First-principles data

InN (indium nitride) by rVV10 (remark: without LO-TO splitting) -> highest Γ-point phonon frequency 532 cm⁻¹; vs expt.: InN (F-43m): highest zone-centre phonon 457 cm⁻¹ (film, Raman scattering)
NdVO$_4$ (neodymium vanadium oxide) (space group I4$_1$/amd) by revTPSS (remark: without LO-TO splitting) -> highest Γ-point phonon frequency 873 cm⁻¹; vs expt.: highest zone-centre phonon 871 cm⁻¹ (zircon, single crystal, 298 K, A1g, highest Raman-active mode)
schafarzikite (FeSb$_2$O$_4$) by PBE+U (remark: without LO-TO splitting) -> highest Γ-point phonon frequency 684 cm⁻¹; vs expt.: highest zone-centre phonon 709 cm⁻¹ (polarised Raman)
TiS3 (space group P21/m) by vdW-DF-cx (remark: without LO-TO splitting) -> highest Γ-point phonon frequency 533 cm⁻¹; vs expt.: highest zone-centre phonon 559 cm⁻¹ (type B, Ag diatomic stretching mode, Raman scattering)
palmierite-type Ba$_3$V$_2$O$_8$ by LAK (remark: without LO-TO splitting) -> highest Γ-point phonon frequency 864 cm⁻¹
BN (space group F-43m) by HSEsol (remark: without LO-TO splitting) -> highest Γ-point phonon frequency 1094 cm⁻¹; vs expt.: highest zone-centre phonon 1055 cm⁻¹ (zinc blende, UV Raman)
TbMnO3 (space group Pnma) by revPBE+D3 (remark: without LO-TO splitting) -> highest Γ-point phonon frequency 625 cm⁻¹; vs expt.: highest zone-centre phonon 612.2 cm⁻¹ (powder, polarized micro-Raman at room temperature)
1T-PtS$_2$ by r2SCAN+rVV10, harmonic (remark: without LO-TO splitting) -> highest Γ-point phonon frequency 344 cm⁻¹; vs expt.: PtS2 (P-3m1): highest zone-centre phonon 343 cm⁻¹ (film, Raman)
zinc-blende MnS by HSE06+D3 (remark: without LO-TO splitting) -> highest Γ-point phonon frequency 301 cm⁻¹; vs expt.: MnS (rock salt, Fm-3m): highest zone-centre phonon 185 cm⁻¹ (infrared reflectance)
cubic BP by DFT (PBE) (remark: without LO-TO splitting) -> highest Γ-point phonon frequency 800 cm⁻¹; vs expt.: highest zone-centre phonon 794 cm⁻¹ (zinc blende, 300 K, Raman scattering)
rock-salt NaF (space group Fm$\bar{3}$m) by DFT-LDA (remark: without LO-TO splitting) -> highest Γ-point phonon frequency 276 cm⁻¹; vs expt.: highest zone-centre phonon 250.5 cm⁻¹
FePS$_3$ (space group C2/m) by PBE+D3 (remark: D3 may have made this false; without LO-TO splitting) -> highest Γ-point phonon frequency 557 cm⁻¹; vs expt.: highest zone-centre phonon 579 cm⁻¹ (single crystal, 295 K, Raman)
TmPO4 (space group I41/amd) by PBE0 (remark: without LO-TO splitting) -> highest Γ-point phonon frequency 1083 cm⁻¹; vs expt.: highest zone-centre phonon 1061 cm⁻¹ (295 K, micro-Raman)
tenorite (CuO) by vdW-DF3-opt2 (remark: without LO-TO splitting) -> highest Γ-point phonon frequency 528 cm⁻¹; vs expt.: highest zone-centre phonon 633.5 cm⁻¹ (monoclinic tenorite, powder, in situ Raman)
EuF2 (space group Fm-3m) by PBE0 (remark: without LO-TO splitting) -> highest Γ-point phonon frequency 277 cm⁻¹
BaFe12O19 (space group P63/mmc) by DFT (PBEsol) (remark: without LO-TO splitting) -> highest Γ-point phonon frequency 681 cm⁻¹; vs expt.: BaFe12O19 (M-type hexaferrite (magnetoplumbite), P63/mmc): highest zone-centre phonon 720 cm⁻¹ (film, Raman scattering)